DFT results

r2SCAN predicts that Sb2Se3 (space group R-3m) (at 2 GPa) has a length of lattice vector a of 4.116 Å, a length of lattice vector c of 25.01 Å, a theoretical density of 6.520 g/cm3, a mean distance to the closest neighbouring atom of 2.877 Å and a ⟨d⟩ from the Sb site to its 3 NNs of 2.889 Å. Experimentally, Sb2Se3 (Pnma) at ambient pressure has a density of 5.848 g/cm³. Experimentally, Sb2Se3 (R-3m) has a = 4.02 Å (film, 15 nm, RHEED).
r2SCAN predicts that GaAlCo₂Ta₈ (space group P422) has a length of lattice vector a of 6.239 Å, a length of lattice vector c of 5.008 Å, a theoretical density of 14.16 g/cm3, a mean distance to the closest neighbouring atom of 2.547 Å, a smallest first-neighbour distance of gallium of 2.504 Å and a d_max from Ga to its first coordination shell of 2.759 Å.
HSE06 gives zircon-type scandium orthovanadate a length of lattice vector a of 6.789 Å, a length of lattice vector c of 6.110 Å, a theoretical density of 3.771 g/cm3, a mean distance to the closest neighbouring atom of 1.768 Å, a smallest first-neighbour distance of oxygen of 1.694 Å and a d_max from O to its first coordination shell of 1.694 Å. As measured, ScVO4 (I41/amd) has a = 6.779, c = 6.132 Å (powder X-ray diffraction) and a density of 3600 kg/m³, or 3.6 g/cm³.
r2SCAN predicts that TaCaO₂ (space group C2/m) has a length of lattice vector a of 5.276 Å, a cell parameter along the b axis of 3.034 Å, a length of lattice vector c of 6.139 Å, a theoretical density of 8.917 g/cm3, a mean distance to the closest neighbouring atom of 2.281 Å and a ∠(a, c) of the conventional cell of 106.5 degrees.